DFT results

- B6O7N5H11 in P-1: HSE06+D3 computed minimum direct band gap 6.26 eV, ρ 1.73 g/cm³, energy relative to competing phases 75 meV atom⁻¹
- Tb6IrSe5 in C2/m: r2SCAN ξ0 (clean limit, r2SCAN) 268 nm, London penetration depth λL in the clean limit 115 nm, r2SCAN-calculated λ × mean-squared phonon energy 72 meV², r2SCAN logarithmically averaged phonon energy ħω_log 10.6 meV
- La2TiO5 in Pnma, temperature: 300: r2SCAN+rVV10 phonon thermal conductivity along the c axis at 300 K from r2SCAN Boltzmann transport calculations 2.02 W/mK
- KTlSe in Pmn21: r2SCAN+rVV10 mean atomic volume 34.5 Å³ per atom
- W3Si4O8S6 in P-62m: r2SCAN+rVV10 computed E_gap 2.11 eV
- Zn3GaAl4 in R-3m: PBEsol formation enthalpy 0.02 eV/atom
- HoNbB4 in P6/mmm: r2SCAN (remark: 4f moments left out) magnetic moment 0.00 Bohr magnetons per atom
- monoclinic TaS3: r2SCAN, for the best-conducting or the mean polarisation photon energy at which the interband ε2 reaches 1 for the best-conducting or the mean polarization 0.96 eV, lowest plasmon energy (best-conducting or mean polarization) 0.95 eV
- PtInTaO6 in P42nm: r2SCAN magnetic moment 0.00 Bohr magnetons per atom
- Li9Al10O19 in R3: r2SCAN formation enthalpy -2.88 eV/atom
- Be7SiN6 in P42/nnm: r2SCAN high-frequency dielectric constant ε∞ (r2SCAN) 4.47
- Ag2HgGeTe3S in Cm: r2SCAN+rVV10 shear modulus G 12 GPa, E-modulus 32 GPa
- BeMoOF4 in P4/n: r2SCAN+U+rVV10 (remark: the magnetic order is undecided) maximum atomic magnetic moment μ_max 1.55 Bohr magnetons, net magnetization 0.29 T, energy gain of the FM state over the most stable alternative spin configuration 0.1 meV per magnetic atom
- (112)-oriented MnTiN2 surface in I-42d: r2SCAN (remark: may be polar) surface formation energy 2.00 J m-2
- SnSi4N6 in P21/m: r2SCAN ρ 3.45 g/cm³, energy of cohesion 5.59 eV/atom
- KNbO3 in R-3: r2SCANh optical dielectric constant 3.46, lowest optical phonon frequency at Γ 119 cm-1, highest zone-centre phonon wavenumber with the longitudinal-optical (LO) correction 818 cm-1; vs observed: KNbO3 (Amm2): electronic permittivity 4.69
- 3R-CaSi2: rev-vdW-DF2 computed E_gap 0.00 eV; vs observed: band gap 0 eV (3-layer polytype, metallic, no gap)
- GaGe2Si2As in P212121: r2SCANh, of the electrons alone, at long wavelengths refractive index 3.385, optical birefringence 0.059
- Zn2GeS4 in I-42m, temperature: 300: r2SCAN largest principal value of the r2SCAN BTE lattice thermal conductivity tensor at 300 K 16.68 W/mK, mean κ_lat at 300 K with no phonon–isotope scattering (r2SCAN phonon BTE) 12.99 W/mK, r2SCAN BTE 4ph share of heat-carrying phonon scattering at T = 300 K 10.0 %, phonon mean free path at which the normalized cumulative κL reaches 0.5 (BTE with r2SCAN, T = 300 K) 158.0 nm, κ_lat along the a axis at 300 K from the phonon Boltzmann equation in r2SCAN 10.28 W/mK, phonon thermal conductivity along b at 300 K from r²SCAN Boltzmann transport calculations 10.28 W/mK
- Ag2AlBO4 in I-4: strained cells' stresses (r2SCAN) longitudinal elastic modulus (AMSET input) 221 GPa
- Ti5ON4 in P63/mmc: isotropic Eliashberg theory in r2SCAN isotropic Eliashberg Tc 12.9 K
- orthorhombic LaLuO3: HSE06 computed E_gap 6.36 eV; vs observed: optical gap 5.6 eV (at an unstated temperature, on a single crystal)
- Na3AgAu2Se3 in C2/m: r2SCANh computed E_gap 2.78 eV
- Ga2Al2C3 in R-3m: HSE06 computed E_gap 1.11 eV
- ordered W0.5Mo0.5TeS in Pmn21: r2SCAN+rVV10 formation enthalpy -0.56 eV/atom
- (10-1)-oriented LiAlGe6 surface in P-1: r2SCAN+rVV10 surface formation energy 1.11 J m-2
- LiP3 in P1: r2SCAN magnetic moment 0.00 Bohr magnetons per atom
- W2Si3As3SeS3 in P-6: r2SCAN+D4 shear modulus G 21 GPa, E-modulus 53 GPa
- TaV2O6(PO4) in P4/n: r2SCAN+U ρ 4.65 g/cm³, energy relative to competing phases 30 meV atom⁻¹
- Sn2NbSe2 in P63/mmc: rev-vdW-DF2 mean atomic volume 24.4 Å³ per atom
- BeCN2 in I-42d: r2SCAN high-frequency dielectric constant ε∞ (r2SCAN) 3.54
- Mg3NbN3F in Pmmm: r2SCAN magnetic moment 0.00 Bohr magnetons per atom